ordered Cs0.5K0.5AsF4 (C2) by DFT (r2SCAN) -> V/N 18.8 Å^3/atom
La4CSe3 (P2/c) by DFT (PBEsol) -> V/N 25.7 Å^3/atom
InAl2Cu2Ni2 (Amm2) by PET-OMat-S (machine-learned potential) -> V/N 13.5 Å^3/atom
TiTe (Pnma) by PET-MAD-S 1.6 (machine-learned potential) -> V/N 21.5 Å^3/atom [lab value: TiTe (P63/mmc): volume = 20.34 Å³/atom (diffraction)]
Bi5Ga2Ba5 (C2/m) by PET-OMAD-S (machine-learned potential) -> V/N 36.1 Å^3/atom
Pt2ZnSi2 (C2/m) by DFT (PBEsol) -> V/N 15.9 Å^3/atom
ordered Mg0.25Zn0.25Cd0.25Hg0.25Te (I-4) by DFT (r2SCAN) -> V/N 33.0 Å^3/atom
Ag3CaSr (Cmcm) by PET-MAD-S 1.6 (machine-learned potential) -> V/N 26.7 Å^3/atom
Zr4Fe2Pt2Sb3As (C2) by DFT (PBEsol) -> V/N 19.3 Å^3/atom
Sn2VHfO8 (Immm) by SevenNet-0 (machine-learned potential) -> V/N 12.1 Å^3/atom
ordered RuGe0.5Si0.5 (P21) by DFT (r2SCAN) -> V/N 13.7 Å^3/atom
GaFe6Mn (P-6m2) by DFT (r2SCAN) (remark: doubtful) -> V/N 12.7 Å^3/atom
Zn3CuSc3Si2 (P-62m) by PET-OMat-S (machine-learned potential) -> V/N 16.5 Å^3/atom
Ga2InBNP3 (P1) by MACE-MPA-0 (machine-learned potential) -> V/N 16.9 Å^3/atom
Sc4Ag2HgAl (C2/m) by DFT (PBEsol) -> V/N 19.7 Å^3/atom
Mg4Pt2Ag5Pd (Cm) by DFT (r2SCAN) -> V/N 16.7 Å^3/atom
ScInZnSe3 (Cmcm) by PET-OMat-S (machine-learned potential) -> V/N 25.4 Å^3/atom
MgK2H3F (Immm) by DFT (PBEsol) -> V/N 15.4 Å^3/atom
CoFe3 (P4/nmm) by EAM (force field) -> V/N 11.5 Å^3/atom
TaWN2 (Pc) by DFT (PBEsol) -> V/N 10.3 Å^3/atom
PtPdCa2O6 (P312) by DFT-LDA -> V/N 13.1 Å^3/atom
Ga4Al2PBi4Sb (P1) by DFT (PBEsol) -> V/N 28.9 Å^3/atom
Bi2MgCa (P4/nmm) by DFT (r2SCAN) -> V/N 30.0 Å^3/atom
Fe4CoAl (P4/mmm) by EAM (force field) (remark: doubtful: it relaxed to a cell whose proportions differ from the given one's by over 8%) -> V/N 12.1 Å^3/atom
InAuNi2 (P6mm) by PET-OMat-S (machine-learned potential) -> V/N 16.7 Å^3/atom
ordered Cd0.4Zn0.6Se0.4Te0.6 (Cm) by Stillinger-Weber (force field) -> V/N 28.1 Å^3/atom
AgCuC8N6 (Cm) by rev-vdW-DF2 -> V/N 14.6 Å^3/atom
Bi6Ga5In (C2/m) by DFT (r2SCAN) -> V/N 26.5 Å^3/atom
ordered La2TiN2Te1.5S0.5 (Amm2) by DFT (r2SCAN) -> V/N 21.0 Å^3/atom
Zn3Sr2O5 (Immm) by DFT (PBEsol) -> V/N 12.8 Å^3/atom
InPd6Gd2 (P-3m1) by DFT (r2SCAN) -> V/N 19.0 Å^3/atom
In4Cu (P4/nbm) by DFT (r2SCAN) (remark: doubtful) -> V/N 23.9 Å^3/atom